Calculated properties

HfPt2S3Se3 (P3m1) | r2SCAN+D3(BJ) (remark: without LO-TO splitting) | highest phonon wavenumber at q = 0 (without LO–TO splitting) 331 cm^-1
CaMgGe (#129) | r2SCAN (remark: without LO-TO splitting) | highest phonon wavenumber at q = 0 (without LO–TO splitting) 294 cm^-1
scheelite-type lanthanum orthoarsenate | r2SCAN (remark: without LO-TO splitting) | highest phonon wavenumber at q = 0 (without LO–TO splitting) 830 cm^-1
Mg$_{3}$AlGaSe$_{6}$ (#160), -1.5% uniaxial strain along [1-100] | rVV10 (remark: without LO-TO splitting) | highest phonon wavenumber at q = 0 (without LO–TO splitting) 346 cm^-1
BaBi$_{2}$S$_{4}$ (#166) | LDA (remark: without LO-TO splitting) | highest phonon wavenumber at q = 0 (without LO–TO splitting) 266 cm^-1
NaLi$_{2}$V$_{3}$O$_{6}$ (#8) | PBEsol (remark: without LO-TO splitting) | highest phonon wavenumber at q = 0 (without LO–TO splitting) 726 cm^-1
rhombohedral Mg4SSeTe2 (#160) | r2SCAN (remark: without LO-TO splitting) | highest phonon wavenumber at q = 0 (without LO–TO splitting) 361 cm^-1
VCrB$_{2}$ (#38), at 10 GPa | PBEsol (remark: without LO-TO splitting) | highest phonon wavenumber at q = 0 (without LO–TO splitting) 852 cm^-1
TiVMo$_{2}$O$_{6}$ (#146), +3.6% biaxial strain in the (0001) plane | r2SCAN (remark: doubtful: the cells may be in different spin or electronic states, so their differences needn't come from the stated change; without LO-TO splitting) | highest phonon wavenumber at q = 0 (without LO–TO splitting) 574 cm^-1
Zn$_{2}$ZrTiO$_{6}$ (#146) | HSE06 (remark: without LO-TO splitting) | highest phonon wavenumber at q = 0 (without LO–TO splitting) 772 cm^-1
Sc3HfZr2Ni6 (C2/m), +1% biaxial strain in the (001) plane | r2SCAN (remark: without LO-TO splitting) | highest phonon wavenumber at q = 0 (without LO–TO splitting) 239 cm^-1
In2PdNi (P4/mmm) | AM05 (remark: without LO-TO splitting) | highest phonon wavenumber at q = 0 (without LO–TO splitting) 195 cm^-1
SrPb$_{4}$Se$_{2}$S$_{3}$ (#71) | r2SCAN (remark: without LO-TO splitting) | highest phonon wavenumber at q = 0 (without LO–TO splitting) 225 cm^-1
PdNO2Br6 (Cmmm), at 1.5 GPa | r2SCAN+D3(BJ) (remark: without LO-TO splitting) | highest phonon wavenumber at q = 0 (without LO–TO splitting) 2354 cm^-1
BaPtZn (P63/mmc), -1% uniaxial strain along [11-20] | PET-OMat-S (machine-learned potential) (remark: without LO-TO splitting) | highest phonon wavenumber at q = 0 (without LO–TO splitting) 168 cm^-1
Mg2Zn2Se3Te (Pm) | PBEsol (remark: without LO-TO splitting) | highest phonon wavenumber at q = 0 (without LO–TO splitting) 302 cm^-1
Cd2Hg2SeS2Te (Pm), -1% uniaxial strain along [010] | PBEsol (remark: without LO-TO splitting) | highest phonon wavenumber at q = 0 (without LO–TO splitting) 264 cm^-1
GdScO3 (Pnma), -3% uniaxial strain along [001] | r2SCAN (remark: without LO-TO splitting) | highest phonon wavenumber at q = 0 (without LO–TO splitting) 672 cm^-1; vs experimental value: unstrained GdScO3 (Pnma): highest zone-centre phonon = 669 cm⁻¹ (single crystal, polarized Raman scattering at room temperature)
TaMoSi$_{2}$C$_{4}$ (#156), at 4 GPa | PBEsol (remark: without LO-TO splitting) | highest phonon wavenumber at q = 0 (without LO–TO splitting) 780 cm^-1
CdSnS2 (C2/m), +2.4% biaxial strain in the (001) plane | PBEsol (remark: without LO-TO splitting) | highest phonon wavenumber at q = 0 (without LO–TO splitting) 240 cm^-1
NaAlAsH (#186), at 6 GPa | PBEsol+D3(BJ)-ATM (remark: without LO-TO splitting) | highest phonon wavenumber at q = 0 (without LO–TO splitting) 1726 cm^-1
Y$_{2}$NiZnSi$_{2}$ (#25), at 10 GPa | r2SCAN (remark: doubtful: the cell's symmetry or starting geometry may have kept it from a lower structure; without LO-TO splitting) | highest phonon wavenumber at q = 0 (without LO–TO splitting) 396 cm^-1
BeAg2GeTe3Se (#1), -1.5% biaxial strain in the (001) plane | r2SCAN (remark: without LO-TO splitting) | highest phonon wavenumber at q = 0 (without LO–TO splitting) 461 cm^-1
InGa$_{2}$AlN$_{2}$As$_{2}$ (#6), on the lattice of InGa2AlN2P2 | r2SCAN (remark: without LO-TO splitting) | highest phonon wavenumber at q = 0 (without LO–TO splitting) 569 cm^-1